DFT results

When Si₅C₃ (I4̄2m, #121) (under uniaxial strain of +3% in the [001] direction, other dimensions fixed) is calculated with AM05, the theoretical minimum vertical band gap is 0.233 eV.
We ran DFT-r2SCAN on Pb₃Sn₃S₄Se₂ (P3m1, #156) and found that its theoretical minimum vertical band gap is 0.279 eV.
When AlSbSiS (P3m1) is calculated with TASK, the theoretical minimum vertical band gap is 2.264 eV.
We ran HSE06@PBE on the barium zinc phosphide BaZn₂P₂ (P3̄m1, #164) (constrained to the SrZn₂P₂ lattice) and found that its theoretical minimum vertical band gap is 1.625 eV.
When the gallium aluminum antimonide GaAl₂Sb₃ (C222, #21) is calculated with DFT-HSE06, the theoretical minimum vertical band gap is 1.387 eV.
We ran TM on KNaO (P4/nmm) and found that its theoretical minimum vertical band gap is 2.400 eV.
We ran HISS+SOC on the magnesium cadmium zinc telluride MgCd₂ZnTe₄ (I4̄, #82) and found that its theoretical minimum vertical band gap is 2.105 eV.
When unstrained V2O5 (Pmmn) is measured, the smallest direct gap is 2.3 eV (powder, diffuse reflectance). We ran PBE0 on alpha-V₂O₅ (Pmmn, #59) (under uniaxial strain of +4.5% in the [010] direction, other dimensions fixed) (remark: doubtful: it relaxed to a cell whose proportions differ from the given one's by over 8%) and found that its theoretical minimum vertical band gap is 4.774 eV and its longitudinal stress in uniaxial tension (+) or compression (−) is 7.517 GPa.
When MgGeP₂O₈ (C2/m, #12) is calculated with DFT-r2SCAN, the theoretical minimum vertical band gap is 4.373 eV.
When InGaSTe (Pm, #6) (-2% isotropic strain within the (001) plane) is calculated with DFT-HSE06, the theoretical minimum vertical band gap is 1.653 eV.
When the scandium indium nitride Sc₃InN₄ (I4/mmm, #139) (at p = 6 GPa) is calculated with DFT-HSE06, the theoretical minimum vertical band gap is 1.776 eV.
When TiGeO₄ (C2/m, #12) is calculated with DD-r2SCANH, the theoretical minimum vertical band gap is 5.579 eV.
We ran rMS-RPBEl on the potassium tin arsenide KSnAs (R3m, #160) and found that its theoretical minimum vertical band gap is 0.691 eV.
When BaMgO2 (P4/nmm) (at 4 GPa) is calculated with DFT-HSE06, the theoretical minimum vertical band gap is 4.410 eV.
We ran M08-SO on the beryllium cadmium tin phosphide BeCdSn₂P₄ (I4̄, #82) and found that its theoretical minimum vertical band gap is 3.394 eV.
When B2AsN (P-4m2) (+1.5% biaxial strain in the (001) plane, other dimensions held) is calculated with HISS, the theoretical minimum vertical band gap is 1.274 eV, the E(ε) − E(0) is 6.915 meV atom⁻¹ and the mean in-plane stress σ_∥ (positive = tensile) is 7.727 GPa.